RuNiGe2 (space group #4), +0.5% (010) biaxial strain by PBE -> a-axis lattice constant 4.778 Å, lattice constant b 4.804 Å, c lattice constant 4.835 Å, ρ 9.127 g/cm³, average nearest-neighbour interatomic distance 2.451 Å, distance from ruthenium to the closest atom in its first coordination shell 2.465 Å
Ti2Nb3N5 (space group #187), +1.6% biaxial (0001) strain at constant perpendicular cell length by MACE-MPA-0 (machine-learned potential) -> total energy per atom referenced to zero strain 12.97 meV atom⁻¹, average of the two in-plane principal stresses (tension taken as positive) 11.90 GPa
TiTaWCo9 (space group #99) by PBEsol -> formation energy from the elements -0.24 eV atom⁻¹
InGa2AlAs4 (space group #6) by PBE (remark: doubtful: the gap is so narrow that the bands may be crossed or inverted) -> calculated minimum direct band gap 0.039 eV
cubic perovskite barium titanate, uniaxial [001] strain of +2% by MACE-MPA-0 (machine-learned potential) -> V/N 13.2 A^3/atom; vs lab value: unstrained BaTiO3 (Pm-3m): volume 12.86 Å³/atom (diffraction)
CaCu5-type YCo5, uniaxial [0001] strain of -2.25% by PBEsol (remark: doubtful) -> total energy per atom referenced to zero strain 4.840 meV atom⁻¹
Cu2O (space group Pn-3m) by PBE+D3(BJ) -> compression modulus 122 GPa; vs lab value: bulk modulus 111.96 GPa (Cu2O type, adiabatic, Hill average from single-crystal elastic constants, ultrasonic pulse)
Al3SbAs2 (space group #156), +4.5% shear, axes [11-20] and [1-100] by PBE -> total energy per atom referenced to zero strain 6.175 meV atom⁻¹, tangential stress 1.708 GPa
Cu (space group Fm-3m) by PBEsol -> V/N 11.4 A^3/atom; vs lab value: volume 11.79 Å³/atom (293 K, diffraction)
InGaAsBi (space group R3m) by PET-OMAD-S (machine-learned potential) -> Hill-averaged shear modulus G_H 20.36 GPa, Young's modulus (Voigt–Reuss–Hill average) 53.13 GPa, c11 77.71 GPa, c12 32.95 GPa, c13 25.53 GPa, c33 84.49 GPa
NbVCSn (space group #25), P = 10 GPa by PBE -> V/N 16.2 A^3/atom
WMoN2 (space group #15) by PBEsol (remark: doubtful: it includes the strain energy of another functional's geometry) -> ΔE vs. Cm order 6.141 meV atom⁻¹
PZT 50/50 (space group #25), P = 10 GPa by rev-vdW-DF2 -> calculated minimum direct band gap 2.220 eV
NiCo2B (space group #62), +2.25% (001) biaxial strain by PBEsol -> V/N 9.2 A^3/atom
Ga2CO (space group #156), uniaxial [11-20] strain of -1.5% by r²SCAN -> density of states within about 0.2 eV of the Fermi energy 0.097 states/eV per atom
Ge11C (space group #156) by SCAN -> density of states within about 0.4 eV of the Fermi energy 0.074 states/eV per atom
ScTaGe4 (space group #22), uniaxial [100] strain of +0.8% by vdW-DF-cx -> density of states within about 0.2 eV of the Fermi energy 0.349 states/eV per atom
GaAlN2 (space group #31), uniaxial [100] strain of -1.2% by HSE06@PBE -> calculated electronic band gap 4.01 eV
Na2SnWO6 (space group #148) by PBEsol -> effective mass of electrons 0.59 m_0
AuPd3 (space group #221), at the lattice parameters of AuAg3 by r²SCAN -> density of states within about 0.2 eV of the Fermi energy 1.273 states/eV per atom
magnesium metagermanate (space group #155), +1.2% (0001) biaxial strain by rigid-ion Morse (force field) -> total energy per atom referenced to zero strain 3.479 meV atom⁻¹, average of the two in-plane principal stresses (tension taken as positive) 4.642 GPa
Na3As-type sodium antimonide by rSCAN -> calculated minimum direct band gap 0.881 eV; vs lab value: band gap 1.1 eV (α)
tetragonal WSi2 (space group I4/mmm), +2% biaxial strain in the (001) plane by PBEsol -> V/N 13.8 A^3/atom; vs lab value: unstrained WSi2 (I4/mmm): volume 13.48 Å³/atom (diffraction)
rock-salt YBi (space group Fm-3m) by AM05 (remark: without LO-TO splitting) -> highest phonon wavenumber at q = 0 (without LO–TO splitting) 146 cm⁻¹
LiHS (space group Ama2) by GW (G0W0@PBE) -> calculated minimum direct band gap 5.772 eV
lead(II) oxide, 2D slab by HSE06 -> calculated minimum direct band gap 3.362 eV
HfSnSe4, 2D slab, -0.5% in-plane biaxial strain by PBEsol -> vacuum work function 5.73 eV
cubic lithium bismuthide (space group #225) by HSE06@PBE -> calculated electronic band gap 0.81 eV; vs lab value: band gap 0.7 eV (thermal gap)
CeRu2Si2 (space group I4/mmm), -3% biaxial strain in the (100) plane, other dimensions held by PBEsol -> density of states within about 0.2 eV of the Fermi energy 0.989 states/eV per atom, largest on-site spin moment 0.000 μB, total energy per atom referenced to zero strain 34.54 meV atom⁻¹, average of the two in-plane principal stresses (tension taken as positive) -12.17 GPa
ScYN2 (space group #123) by SevenNet-l3i5 (machine-learned potential) -> compression modulus 176 GPa
Ge2SSe, sheet, +4% uniaxial strain along a shortest lattice vector by PBEsol (remark: without LO-TO splitting) -> highest phonon wavenumber at q = 0 (without LO–TO splitting) 319 cm⁻¹
MgAl2SnO6 (space group #155) by r²SCAN -> V/N 9.5 A^3/atom